With PET-OMat-S (machine-learned potential), we obtain for Pb$_{3}$CGe$_{2}$ (P3m1, #156) a formation enthalpy of 0.77 eV atom⁻¹.
Calculations on ordered Cd$_{0.4}$Zn$_{0.6}$S (R3m, #160) (-3% equibiaxial strain in (11-20)) with mBJ yield a harmonic average of the effective mass of holes over crystal directions of 0.744 mₑ.
With DFT-PBE, we obtain for Ba$_{2}$NbSnO$_{6}$ (P4/mmm, #123) (remark: doubtful) a DOS within ~0.2 eV of E$_{F}$ of 0.134 states/eV per atom.
With HSE06@PBE, we obtain for ordered K$_{0.5}$Li$_{0.5}$BiO$_{3}$ (R3, #146) (lattice fixed to that of KLiNb$_{2}$O$_{6}$) a calculated E$_{g}$^dir of 1.363 eV.
Calculations on beta-silicon nitride (P6$_{3}$/m, #176) (-1.5% equibiaxial strain in (0001)) with DFT-PBE yield an average electron effective mass of 0.50 mₑ. In experiments on Si3N4 (amorphous), the electron mass is 0.5 m_e (film, approximate value).
Calculations on BaMnSb$_{2}$ (I4/mmm, #139) (+1.5% [001] uniaxial strain, lateral dimensions fixed) with optB86b-vdW yield a maximum local spin moment of 3.585 μB. In the lab, BaMnSb2 (I4/mmm) shows an ordered moment of 3.95 μB (for Mn, at 4 K, by neutron diffraction, on a single crystal).
With DFT-PBEsol, we obtain for ScIn2BN4 (P3m1) an average electron effective mass of 0.20 mₑ.
Calculations on ordered Mg$_{0.2}$Zn$_{0.8}$O (R-3m, #166) with DFT-PBE yield a volume per atom of 10.1 Å3/atom.
With DFT-PBE, we obtain for yttrium scandate (P6$_{3}$/mmc, #194) ((10-10) biaxial strain, ε$_{∥}$ = +2.4%, ε$_{⊥}$ = 0) an energy difference ΔE with respect to the unstrained lattice of 15.19 meV per atom and a mean in-plane stress σ$_{∥}$ (positive = tensile) of 7.256 GPa.
Calculations on SnSiGe2 (Pm) (Pm order with 44% unlike pairs) with optB86b-vdW yield a DOS within ~0.4 eV of E$_{F}$ of 0.076 states/eV per atom.
With DFT-PBEsol, we obtain for Hg$_{5}$ZnP$_{2}$BiAs (Amm2, #38) (remark: doubtful) a ⟨d$_{NN}$⟩ of 2.520 Å.
With DFT (LDA), we obtain for Ge4SSeTe2 (C2/m) a volume per atom of 22.4 Å3/atom.